Formula; Space group; System; measured; Functional; Remark; Result
AuInTe4; C2/m, no. 12; -; -; optB86b-vdW; -; computed band-gap energy 0.0 eV
ordered Mg0.25Cd0.25Hg0.25Zn0.25S; Pm, no. 6; -; -; DFT (PBEsol); -; volume per atom 23 A^3/atom
gamma′-Pt3Al; -; (001)-plane biaxial strain: -2.4%; -; r2SCAN meta-GGA; doubtful; energy relative to the unstrained structure 20.87 meV/atom
MgZr3C; Pm-3m, no. 221; -; -; MS-PBEl; -; volume per atom 19 A^3/atom
hexagonal Fe3Sn; -; ε_[1-100] = +0.5%, uniaxial; unstrained Fe3Sn (P63/mmc): ordered moment 2.2 μB (for Fe, saturation magnetisation); BLYP; -; "DOS within ~0.2 eV of EF 0.617 states/eV per atom; DOS spin polarization near EF -8.93 %; maximum spin magnetic moment on a single atom 2.386 Bohr magnetons"
PbSnSe2; P4/mmm, no. 123; (001)-plane biaxial strain: +0.8%; -; r2SCAN meta-GGA; -; "energy relative to the unstrained structure 1.559 meV/atom; average of the two in-plane principal stresses (tension taken as positive) 1.067 GPa"
Al5As4Sb; I-4; -; -; PET-MAD-S 1.6 (machine-learned potential); without LO-TO splitting; highest-frequency Γ mode without LO–TO splitting 345 1/cm
CaReBr5Cl; P1, no. 1; -; -; HSE06 hybrid DFT; not the ground state; maximum spin magnetic moment on a single atom 2.151 Bohr magnetons